Simulation summary

DFT (PBE) predicts that In1 P2 Tl1 (R3m, #160) has a mean atomic volume of 27.5 A^3/atom.

DFT-LDA gives Si1 Ta2 (I4/mcm, #140) a mean atomic volume of 15.5 A^3/atom.

DFT (PBEsol) gives C3 Ge1 Si4 (P-43m, #215) a mean atomic volume of 12.7 A^3/atom.

revPBE predicts that Bi1 Na1 O2 (C2/c, #15) has a mean atomic volume of 16.5 A^3/atom. In the lab, it shows a volume of 15.60 Å³/atom (diffraction).

DFT (PBE) predicts that Cs2 Hg1 I6 Pd1 (I4/mmm, #139) has a mean atomic volume of 44.9 A^3/atom.

PBE+D3(BJ) gives rhombohedral WS2 a mean atomic volume of 17.4 A^3/atom. When WS2 (R3m) is measured, the volume is 17.74 Å³/atom (diffraction).

PBE+D3(BJ) gives 2H-WSSe a mean atomic volume of 18.6 A^3/atom.

DFT (PBEsol) gives As4 Ge1 Si1 Zn2 (I-4, #82) a mean atomic volume of 21.8 A^3/atom.